Simulation summary

Formula & Space group & Case & Method & Remark & Result & measured \\
\hline
Si3C5 & Cm, No. 8 & keeping the Ge3C5 lattice & rev-vdW-DF2 & - & computed bandgap 0.79 eV & - \\
Ba2SnPbO6 & P4/mmm, No. 123 & - & MACE-MPA-0 (machine-learned potential) & - & wavenumber of the lowest-lying optical phonon at the Brillouin zone centre (negative if imaginary) -69.38 cm-1 & - \\
yttrium monotelluride & F-43m, No. 216 & - & DFT (PBE) & - & bulk modulus 40 GPa & YTe (Fm-3m): bulk modulus = 67 GPa (powder, high-pressure energy-dispersive XRD) \\
Au5Sb & R32, No. 155 & - & MACE-MPA-0 (machine-learned potential) & - & elastic constant C44 10.71 GPa & - \\
Cu2ZnZrS4 & I-42m, No. 121 & uniaxial [001] strain of -0.75% & PET-OMat-S (machine-learned potential) & - & volume 20.2 Å³/atom & - \\
ordered In0.5Al0.5N & P-6m2, No. 187 & - & hybrid DFT (HSE06) & - & computed bandgap 1.67 eV & In0.5Al0.5N (alloy, wurtzite, P63mc): optical gap = 2.56 eV (film, sputtered on sapphire, degenerate n-type 10^20-10^21 cm-3, Burstein-Moss shifted) \\
Rb6PbO5 & I4mm, No. 107 & - & MACE-MPA-0 (machine-learned potential) & - & bulk modulus 32 GPa & - \\
Co2PdNiGe4 & Pm, No. 6 & uniaxial [010] strain of +2% & DFT (PBEsol) & - & longest Ni–neighbour distance in the first coordination sphere 2.895 Å; mean strain normal to the load axis -0.769 % & - \\
NaBaNbBiO6 & F-43m, No. 216 & pressure: 4 GPa & DFT (r2SCAN) & - & lattice constant a 8.296 Å; D_calc 6.493 g/cm3; average nearest-neighbor distance ⟨dNN⟩ 2.182 Å; shortest bond length from Ba to its first coordination sphere 2.935 Å; longest Ba–neighbour distance in the first coordination sphere 2.935 Å; relative volume variation -2.623 % & - \\
alpha-sodium aluminum dioxide & R-3m, No. 166 & biaxially strained by -1.2% in the (0001) plane & PET-OMat-S (machine-learned potential) & - & elastic strain energy 3.509 meV per atom; average of the two in-plane principal stresses (tension taken as positive) -4.896 GPa & - \\
Ge2SSe & P4/mmm & - & DFT (r2SCAN) & doubtful & wavenumber of the lowest-lying optical phonon at the Brillouin zone centre (negative if imaginary) -152.9 cm-1 & - \\
Co3Pd & Imm2, No. 44 & - & MEAM (force field) & without LO-TO splitting & highest Γ-point phonon frequency 327 cm-1 & - \\
WC-type NbN & P-6m2 & -4.5% biaxial strain in the (0001) plane, other dimensions held & DFT (PBEsol) & - & computed bandgap 0.00 eV & unstrained NbN (Fm-3m): band gap = 0 eV (a metal, no gap) \\
Ba2RuTaO6 & P4/mmm, No. 123 & biaxially strained by +2% in the (001) plane & DFT (PBEsol) & - & DOS near EF (about ±0.2 eV) 0.305 states/eV per atom; near-EF spin polarization -37.43 %; highest spin moment of any atom 0.905 μ_B; elastic strain energy 12.89 meV per atom; average of the two in-plane principal stresses (tension taken as positive) 7.579 GPa & - \\
NaMoSO & R3m, No. 160 & biaxially strained by +2% in the (0001) plane & DFT (r2SCAN) & - & DOS near EF (about ±0.2 eV) 0.426 states/eV per atom; average Fermi velocity 4.502 10⁵ m/s; elastic strain energy 7.134 meV per atom; average of the two in-plane principal stresses (tension taken as positive) 4.006 GPa & - \\
murdochite-type Ni6MnO8 & Fm-3m, No. 225 & - & DFT (PBE) & not the ground state & DOS near EF (about ±0.4 eV) 0.479 states/eV per atom; near-EF spin polarization -12.94 %; highest spin moment of any atom 2.739 μ_B & - \\
ordered AlP0.25As0.75 & P-43m, No. 215 & - & PET-OMat-S (machine-learned potential) & - & wavenumber of the lowest-lying optical phonon at the Brillouin zone centre (negative if imaginary) 97.89 cm-1 & - \\
TiPtTe4 & P2/m, No. 10 & - & vdW-DF-cx & doubtful: it includes the strain energy of another functional's geometry & formation energy -0.43 eV/atom & - \\
ceria (ceric oxide) & - & uniaxial [110] strain of -1% & DFT (PBE) & - & D_calc 7.005 g/cm3; average nearest-neighbor distance ⟨dNN⟩ 2.355 Å; shortest bond length from O to its first coordination sphere 2.355 Å; longest O–neighbour distance in the first coordination sphere 2.378 Å; mean strain normal to the load axis 0.359 % & unstrained CeO2 (fluorite, Fm-3m): density = 7.216 g/cm³ (299 K, X-ray density) \\
alpha-Ta2C & P-3m1 & -2% biaxial strain in the (0001) plane & DFT (PBEsol) & - & computed bandgap 0.00 eV & unstrained Ta2C (P-3m1): band gap = 0 eV (a metal, no gap) \\
hcp nickel & P6_3/mmc, No. 194 & - & PW91 & doubtful & average Fermi velocity 2.116 10⁵ m/s & - \\
NaCrSe2 & C2/m, No. 12 & pressure: 3 GPa & DFT (PBEsol) & not the ground state & computed bandgap 0.61 eV & - \\
NaCoF4 & Cmmm & -1% biaxial strain in the (001) plane & DFT (PBEsol) & - & highest spin moment of any atom 3.090 μ_B; elastic strain energy 1.249 meV per atom; average of the two in-plane principal stresses (tension taken as positive) -0.964 GPa & - \\
ordered ZnS0.2Se0.4Te0.4 & R3m, No. 160 & - & Stillinger-Weber (force field) & without LO-TO splitting & highest Γ-point phonon frequency 417 cm-1 & - \\